Experimentally, In2S3 (I41/amd) has a band gap of 2.12 eV (powder, optical characterisation). With DD-r²SCANH, we obtain for In2S3 in R-3c a calculated band gap of 1.8 eV.
With PBEsol, we obtain for K2Cd2F4BrCl in I4mm a lowest optical phonon at the zone centre (negative if imaginary) of 60.79 cm⁻¹, a mean electronic relative permittivity of 2.623, a long-wavelength refractive index (mean over directions) of 1.619 and a birefringence (extraordinary less ordinary index) of 0.082.
Calculations on ScHf3Zr2 in P-62m with HSE06 (remark: doubtful: it includes the strain energy of another functional's geometry) yield an energy of formation of 0.0 eV/atom.
Calculations on CaCuF₆ in R3̄, #148 with r²SCAN yield a lowest optical phonon at the zone centre (negative if imaginary) of -360.8 cm⁻¹.
With r²SCAN, we obtain for Ga₃P₂Sb in I4̄m2, #119 (+0.8% biaxial strain parallel to (001)) a volume of 23 Å³/atom.
Calculations on Sr₂MgSe₃ in Immm, #71 with PET-MAD-S 1.6 (machine-learned potential) yield a bulk modulus of 50 GPa.
Calculations on TaRuFe4 in F-43m with PBEsol yield an elastic constant C44 of 146.9 GPa, a largest spin moment on one atom of 1.479 μB, a Poisson's ratio (Hill average) of 0.277, a longitudinal speed of sound in a polycrystal of 5.928 km/s, a transverse speed of sound in a polycrystal of 3.294 km/s and an elastic Debye temperature of 477.4 K.
With PET-OMat-S (machine-learned potential), we obtain for TiTaMoIr in F-43m a volume of 16 Å³/atom.
With HSE06, we obtain for Li₂MgCdBiSb in Pmm2, #25 (remark: without LO-TO splitting) a top optical phonon of 312 cm-1.
With r²SCAN, we obtain for Sn₃CGe₂ in I4̄m2, #119 (remark: without LO-TO splitting) a top optical phonon of 450 cm-1.
With HSE06, we obtain for Cd₂STe in Pmn2₁, #31 (under 1.5 GPa pressure) a lowest optical phonon at the zone centre (negative if imaginary) of 32.80 cm⁻¹.
With HSE06, we obtain for NbIr in P4/mmm, #123 (-1.6% biaxial strain parallel to (110)) (remark: without LO-TO splitting) a top optical phonon of 221 cm-1.
With vdW-DF2, we obtain for trigonal Se in P3121 (-1.5% biaxial strain in the (10-10) plane) a lowest optical phonon at the zone centre (negative if imaginary) of 94.76 cm⁻¹.
With PBEsol, we obtain for Tl₂PtF₆ in Fm3̄m, #225 a calculated band gap of 2.3 eV.
Calculations on chalcopyrite CuAlS₂ (+3% (110) biaxial strain, out-of-plane dimension fixed) with HSE06 yield a lowest optical phonon at the zone centre (negative if imaginary) of 72.33 cm⁻¹.
With LAK, we obtain for CaVSb₂ in R3m, #160 a density of states within about 0.2 eV of the Fermi level of 0.657 states/eV per atom, a mean Fermi velocity of 3.475 10⁵ m/s, a spin polarisation near the Fermi level of 42.83 % and a largest spin moment on one atom of 2.109 μB.
With PBEsol, we obtain for Na₂B₂ZrO₆ in R3̄m, #166 a static permittivity of 17.
Calculations on LiHg₂AlSe₄ in I4̄, #82 (+1% biaxial strain parallel to (110)) with PBEsol (remark: doubtful) yield a mean electronic relative permittivity of 8.003 and a long-wavelength refractive index (mean over directions) of 2.829.
With PET-MAD-S 1.6 (machine-learned potential), we obtain for InAsO3 in R3m a shear modulus (Hill average) of 24.83 GPa, a Young's modulus (Hill average) of 68.25 GPa, an elastic constant C11 of 173.1 GPa, an elastic constant C12 of 114.9 GPa, an elastic constant C13 of 53.00 GPa and an elastic constant C33 of 96.86 GPa.
With r²SCAN+D3(BJ), we obtain for MgGeP₂ in I4̄2d, #122 ([001] axis strained by +2.4%, remaining dimensions unchanged) a static permittivity of 11.
With HSE12s, we obtain for Sc₃YO in Pm3̄m, #221 (under 0.5 GPa pressure) a calculated band gap of 0.0 eV.
Calculations on Ga₃AlP₄ in P4̄m2, #115 (+0.75% biaxial strain parallel to (001)) with GFN1-xTB (tight binding) yield an energy relative to the unstrained cell of 0.788 meV/atom and a mean in-plane stress, positive in tension of 0.756 GPa.
Calculations on Sc8Zr2ZnIn in I4/mmm with r²SCAN yield an energy of formation of -0.1 eV/atom.
In the lab, unstrained AlAs (F-43m) shows a volume of 22.67 Å³/atom (diffraction). Calculations on AlAs in P4₂/mnm, #136 (uniaxially strained by -2.4% along [110]) with PBEsol yield a volume of 24 Å³/atom.